Crystal	Symmetry	System	Method	Remark	Result	measured
CuLaO3	R-3c	-1.5% biaxial strain in the (10-10) plane, other dimensions held	r²SCAN	-	min. optical phonon freq. at Γ (imag. as negative) 69.65 cm^-1	-
Ca2OS	R-3m	-	GGA-PBEsol	-	mean atomic volume 17.7 Å³ per atom	-
ordered MgS0.5Se0.5	P3m1	-	HSE	-	calculated VBM–CBM gap 3.89 eV	-
MgCd3S4	P-43m	-	GGA-PBEsol	without LO-TO splitting	highest phonon wavenumber at q = 0 (without LO–TO splitting) 331 cm^-1	-
GaPd3Ba2	Pmm2	-	MACE-MPA-0 (machine-learned potential)	without LO-TO splitting	highest phonon wavenumber at q = 0 (without LO–TO splitting) 181 cm^-1	-
KAuSe2	P4/mbm	-	GGA-PBEsol	doubtful	static dielectric constant κ 11.3	-
RuIrGeSi	P4mm	-	r²SCAN	-	unit-cell parameter a 2.897 Å; c lattice constant 6.425 Å; density 12.13 g/cm³; mean nearest-neighbour distance 2.540 Å	-
Cu4PdSb	F-43m	+3.38% shear strain between [001] and [110]	BEEF-vdW	-	electronic density of states near the Fermi level (within about 0.2 eV) 0.421 states/eV per atom; elastic strain energy 1.711 meV per atom; shear stress τ 1.143 GPa	-
Na2Te	P4/nmm	-	SG4	-	ΔEf -0.80 eV/atom	Na2Te (Fm-3m): formation enthalpy = -349.4 kJ/mol, or -1.207 eV/atom (298 K)
BP	P-6m2	-	HISS	-	calculated direct band gap 1.475 eV	BP (F-43m): smallest direct gap = 4.25 eV (film, photo- and electroreflectance)
ordered KTa0.5Nb0.5O3	Imm2	+2% biaxial strain in the (010) plane	MACE-MPA-0 (machine-learned potential)	-	elastic strain energy 5.181 meV per atom; direction-averaged in-plane stress σip (positive for tension) 2.794 GPa	-
TaLa2NaSO5	Pc	-	GGA-PBEsol	-	average ε∞ 4.731; long-wavelength index of refraction (isotropic average) 2.175	-
RhEuSi	P4/nmm	-	r²SCAN	-	ΔEf -0.94 eV/atom	-
InAuMg	F-43m	-	PET-OMAD-S (machine-learned potential)	-	longitudinal sound velocity vl (polycrystalline) 3.365 km s⁻¹; polycrystalline transverse sound velocity 1.606 km s⁻¹; Debye characteristic temperature from elastic data 191.4 K	-
ordered Cd0.25Zn0.75Se0.5Te0.5	Pm	-3.6% biaxial strain in the (010) plane	SOGGA	-	calculated VBM–CBM gap 0.53 eV	-
PtSn2S4Se2	C2/m	+1% biaxial strain in the (100) plane, other dimensions held	GW (G₀W₀@HSE06)	-	calculated VBM–CBM gap 1.54 eV	-
FeAuI4	I-4	on the lattice of AgFeI4	r²SCAN	-	max. atomic spin moment ms 3.742 μB	-
MgTi2LaC	P4/mmm	-	PET-OMat-S (machine-learned potential)	-	ΔEf -0.02 eV/atom	-
Sr2PdAuN	P4/mmm	-	GGA-PBEsol	-	electronic density of states near the Fermi level (within about 0.2 eV) 0.281 states/eV per atom; isotropic shear modulus μ (Hill approximation) 35.34 GPa; Young's modulus (Voigt–Reuss–Hill average) 90.37 GPa; C11 113.4 GPa; C12 25.71 GPa; C13 38.49 GPa	-
W4SeTe7	Cm	+0.8% uniaxial strain along [001]	HSE	-	calculated direct band gap 1.220 eV	-
ordered Ti0.5Zr0.5WN2	Amm2	-	r²SCAN	-	ΔEf -1.10 eV/atom	-
HgCN2	P21/c	+1.5% biaxial strain in the (010) plane	rVV10	-	mean atomic volume 16.0 Å³ per atom	unstrained HgCN2 (P21/c): volume = 15.25 Å³/atom (diffraction)
Zr3S2Se4	R3	+2% uniaxial strain along [0001], other dimensions held	HSE06+D3	-	calculated VBM–CBM gap 1.24 eV	-
BeMg3Se4	P-43m	-	SOGGA	-	mean atomic volume 23.4 Å³ per atom	-